Rh<sub>4</sub>NiSi<sub>2</sub> (space group R-3m), (10-11) face, slab thickness = 10.3 Å
functional: DFT-HSE06
density of states within about 0.2 eV of the Fermi level: 0.291 states/eV per atom
spin polarisation near the Fermi level: 14.73 %
largest spin moment on one atom: 1.315 μB

UCuPO (space group P4/nmm)
functional: PBEsol+SOC
density of states within about 0.2 eV of the Fermi level: 1.076 states/eV per atom
largest spin moment on one atom: 1.464 μB
largest orbital moment on one atom, in size: 1.709 μB
measured: ordered moment = 2.42 μB (for U, 2 K, neutron powder diffraction)

LuRhSn (space group P-62m), (10-10) face, slab thickness = 13.0 Å
functional: DFT-r2SCAN
remark: doubtful
density of states within about 0.2 eV of the Fermi level: 0.622 states/eV per atom

Au<sub>6</sub>Sn<sub>2</sub>Bi (space group C2/c), (001) face, slab thickness = 3.5 Å
functional: DFT-PBEsol
density of states within about 0.2 eV of the Fermi level: 0.497 states/eV per atom